TiNbO₄ [Pmma, no. 51], (100) surface, 5.8 Å film | r²SCAN | surface energy 0.25 J/m2
Sc₂ZrGa₉ [P4/mmm, no. 123], V(Ga)× (site 4 of 4), 24-atom cell, from the pure elements | SevenNet-0 (machine-learned potential) | formation energy 0.95 eV
Ta₄Mo [R3̄m, no. 166], (101̄1) surface, 11.5 Å film | EAM (force field) | surface energy 2.69 J/m2
Sc₃Ir₂Sn [P4/mmm, no. 123], (110) surface, 8.8 Å film | HISS+SOC | computed band gap 0.00 eV
Ba₃Sr₃AgZn₂ [P31m, no. 157] | HSE06 | density of states within about 0.4 eV of the Fermi level 1.067 states/eV per atom
TaIr₃Al₂ [P4/mmm, no. 123], In(Al), 1 in 8 | r²SCAN | density of states within about 0.4 eV of the Fermi level 0.296 states/eV per atom
ordered Cd₀.₁₂₅Hg₀.₁₂₅Zn₀.₇₅Te₀.₃₇₅Se₀.₆₂₅ [Cm, no. 8] | MACE-MPA-0 (machine-learned potential) | transverse speed of sound in a polycrystal 1.831 km/s | elastic Debye temperature 202.1 K
TaW₃S₂Se₆ [P6̄m2, no. 187], Sb(Se) (site 1 of 3), 1 in 18 | rVV10 | substitution energy 1.81 eV
Ca₂GeP₂ [Cmc2₁, no. 36] | r²SCAN | hole mass (harmonic mean over directions) 0.267 m_e
Mo3S3I [R-3], neutral S interstitial, 28-atom cell | HSE06 | density of states within about 0.4 eV of the Fermi level 0.319 states/eV per atom
Hf₄CrN₃ [P6₃/mmc, no. 194], Ti(Hf) (3-fold site), 12.5% Ti | r²SCAN | density of states within about 0.4 eV of the Fermi level 0.392 states/eV per atom | spin polarisation near the Fermi level 25.30 % | net spin moment of the cell 5.755 μB | largest spin moment on one atom 3.177 μB
Ni₂GaS₃ [Cc, no. 9] | HSE06 (remark: doubtful: it includes the strain energy of another functional's geometry) | formation energy -0.43 eV/atom
Nb₄AuAlC₂ [P6̄m2, no. 187], (112̄0) surface, 6.2 Å film | HSE06 (remark: doubtful: the cells may differ in a second way, such as a distortion that only some of them made, so their differences needn't come from the stated change) | density of states within about 0.2 eV of the Fermi level 0.384 states/eV per atom
Sr2Pt4Zn3In [P-4m2], neutral Sr vacancy, 30-atom cell, from the pure elements | PBEsol | formation energy 3.85 eV
ordered Cd₀.₄Zn₀.₆S [Cm, no. 8] | HSE06 | computed band gap 2.64 eV
Ba₂NiB₂O₆ [C2/m, no. 12], (100) surface, 12.3 Å film | N12-SX | largest spin moment on one atom 1.760 μB
RhCo₄ [I4/mmm, no. 139], (110) surface, 3.6 Å film | HSE06 (remark: doubtful: the cells may be in different spin or electronic states, so their differences needn't come from the stated change) | net magnetic moment 1.87 μB/atom
KIO₂F₂ [Pca2₁, no. 29] | r²SCAN | formation energy -1.59 eV/atom; vs experiment: formation enthalpy -876.5 kJ/mol (298 K, solution calorimetry)
TaNbIn [I4mm], neutral In vacancy, 27-atom cell, from the pure elements | r²SCAN | formation energy 3.34 eV
RbTlLaInO₄ [P2/m, no. 10] | PBEsol | volume 17.2 Å³/atom
CdZn₂SeTe₂ [I4̄m2, no. 119], (100) surface, 6.4 Å film | r²SCAN | surface energy 0.33 J/m2
ordered La₂TiN₂Te₁.₅S₀.₅ [Amm2, no. 38] | r²SCAN (remark: doubtful) | mean electron effective mass 0.33 m_e
Cu₈In₆Sn₆BiSb₃ [Pm, no. 6] | PBEsol | computed band gap 0.00 eV
Hg₃Zn₃Se₂Te₄ [Cm, no. 8], Se(Te)× (next to 3 Hg and 1 Zn), 36-atom cell, from the pure elements | r²SCAN | formation energy -0.25 eV
delta′-Ti2N [I41/amd], V substituting for Ti, 12.5% V | r2SCAN+D3(BJ)-ATM | density of states within about 0.4 eV of the Fermi level 0.506 states/eV per atom
BaLa₂Co [R3m, no. 160], (112̄0) surface, 6.1 Å film | HSE06 | work function 2.26 eV
Na₂PdSe₂ [Cmc2₁, no. 36] | optB88-vdW | computed widest gap near the Fermi level 0.671 eV | computed gap between filled and empty levels 0.671 eV
Pb₄Sn₃S₅Se₂ [Cm, no. 8], Pb(Sn)× (site 3 of 3), 42-atom cell, from the pure elements | r2SCAN+SOC (remark: doubtful: it includes the strain energy of another functional's geometry) | formation energy -0.35 eV
La₂Ti₂O₇, (110)-oriented film, about 12 Å thick (on the ordered crystal's own axes), with S for the outermost O | mBEEF | ionization energy 6.90 eV
MgSc₆In [P4/mmm, no. 123], Ta(Sc) (next to 2 In, 2 Mg and 8 Sc), 1 in 24 | PBEsol | substitution energy 0.72 eV
Sr₂Zn₃ [Cmce, no. 64], (110) surface, 7.4 Å film | r²SCAN | mean distance to the nearest neighbour 2.791 Å | distance between the film's outermost nuclei 6.889 Å | shortest distance between two atoms 2.500 Å
TiMoSi [P6̄2m, no. 189], (101̄0) surface, 17.8 Å film | PET-OMat-S (machine-learned potential) | surface energy 2.35 J/m2